[rVV10] Zr2Ta3Cr [R-3m, rhombohedral], +2.4% uniaxial strain along [1-100]: electronic density of states near the Fermi level (within about 0.2 eV) = 1.476 states/eV per atom
[HSE] IrAg7 [Fm-3m, cubic], at 12 GPa: electronic density of states near the Fermi level (within about 0.2 eV) = 0.309 states/eV per atom
[HISS] Zr2CoPtCu2Sn2 [P-4m2]: electronic density of states near the Fermi level (within about 0.2 eV) = 0.204 states/eV per atom
[GGA-PBEsol] Pt2Ni3Pb4 [P3m1], at 9 GPa: electronic density of states near the Fermi level (within about 0.2 eV) = 0.477 states/eV per atom
[AM05] Fe3Si2 [R-3m, rhombohedral], -2.25% biaxial strain in the (0001) plane: electronic density of states near the Fermi level (within about 0.2 eV) = 0.721 states/eV per atom, spin polarization near EF = -48.65 %, maximum site-projected spin moment = 1.556 μB
[r²SCAN] Zr4GeC2Se [P-6m2, hexagonal]: electronic density of states near the Fermi level (within about 0.2 eV) = 0.357 states/eV per atom, isotropic shear modulus μ (Hill approximation) = 103.1 GPa, E_VRH = 252.8 GPa, elastic stiffness constant C11 = 273.4 GPa, elastic stiffness constant C12 = 82.72 GPa, elastic stiffness constant C13 = 95.14 GPa
[HSE] Na2WBr6 [Fm-3m, cubic]: electronic density of states near the Fermi level (within about 0.2 eV) = 0.923 states/eV per atom
[MGGAC] NbTi2SSe5 [P3m1]: electronic density of states near the Fermi level (within about 0.2 eV) = 0.387 states/eV per atom
[GGA-PBEsol] ScAuSn5 [P4/mmm, tetragonal], on the lattice of ScAuIn5 (remark: doubtful): electronic density of states near the Fermi level (within about 0.2 eV) = 0.684 states/eV per atom
[TM] MgMn2B2 [I4/mmm, tetragonal]: electronic density of states near the Fermi level (within about 0.2 eV) = 0.657 states/eV per atom, spin polarization near EF = 43.03 %, maximum site-projected spin moment = 0.572 μB
[HISS] FePd3Ni4 [I4/mmm]: electronic density of states near the Fermi level (within about 0.2 eV) = 0.263 states/eV per atom, spin polarization near EF = -10.42 %, maximum site-projected spin moment = 3.587 μB
[r2SCAN+rVV10] SrTaO2 [C2/m, monoclinic]: electronic density of states near the Fermi level (within about 0.2 eV) = 0.511 states/eV per atom, avg. Fermi velocity vF = 3.995 10⁵ m/s
[GGA-PBEsol] MgLa2CoC [P4/mmm], at 2 GPa: electronic density of states near the Fermi level (within about 0.2 eV) = 0.708 states/eV per atom
[HSE] Zr3NbFe2 [P4/mmm]: electronic density of states near the Fermi level (within about 0.2 eV) = 0.464 states/eV per atom, isotropic shear modulus μ (Hill approximation) = 80.66 GPa, E_VRH = 204.7 GPa, elastic stiffness constant C11 = 291.5 GPa, elastic stiffness constant C12 = 74.07 GPa, elastic stiffness constant C13 = 98.74 GPa
[OFR2] Sr2In6Cd [P-3m1]: electronic density of states near the Fermi level (within about 0.2 eV) = 0.446 states/eV per atom
[GGA-PBEsol] RuPtCuAl3 [Pmm2, orthorhombic]: electronic density of states near the Fermi level (within about 0.2 eV) = 0.762 states/eV per atom, spin polarization near EF = -16.21 %, maximum site-projected spin moment = 0.605 μB
[GAM] NbV4Co [F-43m]: electronic density of states near the Fermi level (within about 0.2 eV) = 1.051 states/eV per atom, spin polarization near EF = 8.74 %, maximum site-projected spin moment = 1.915 μB
[vdW-DF3-opt1] CrB-type ScSi, +1% biaxial strain in the (100) plane: electronic density of states near the Fermi level (within about 0.2 eV) = 0.562 states/eV per atom, avg. Fermi velocity vF = 4.032 10⁵ m/s
[r²SCAN] NbRh5 [Cmmm, orthorhombic], -0.8% biaxial strain in the (010) plane: electronic density of states near the Fermi level (within about 0.2 eV) = 0.763 states/eV per atom, total energy per atom referenced to zero strain = 2.717 meV per atom, mean in-plane stress σ∥ (positive = tensile) = -3.551 GPa
[r2SCAN+rVV10] Ba3Ni [Cmmm]: electronic density of states near the Fermi level (within about 0.2 eV) = 0.745 states/eV per atom, avg. Fermi velocity vF = 3.084 10⁵ m/s
[GGA-PBEsol] B19 TiAu [Pmma, orthorhombic], +0.75% uniaxial strain along [010]: electronic density of states near the Fermi level (within about 0.2 eV) = 0.976 states/eV per atom, avg. Fermi velocity vF = 3.100 10⁵ m/s, spin polarization near EF = 8.54 %, maximum site-projected spin moment = 0.432 μB, total energy per atom referenced to zero strain = 0.244 meV per atom, uniaxial tensile stress (negative in compression) = 0.653 GPa [experimental value: unstrained TiAu (orthorhombic Pmma): ordered moment = 0.15 μB (for Ti, neutron diffraction)]
[DFT-LDA] CrMoFe2As4 [Pm, monoclinic]: electronic density of states near the Fermi level (within about 0.2 eV) = 0.758 states/eV per atom, spin polarization near EF = -39.55 %, maximum site-projected spin moment = 2.205 μB
[r2SCAN-L] SnZrSe2Te2 [Cm, monoclinic]: electronic density of states near the Fermi level (within about 0.2 eV) = 0.258 states/eV per atom
[MGGAC] BaMg5Ga2 [Immm, orthorhombic]: electronic density of states near the Fermi level (within about 0.2 eV) = 0.386 states/eV per atom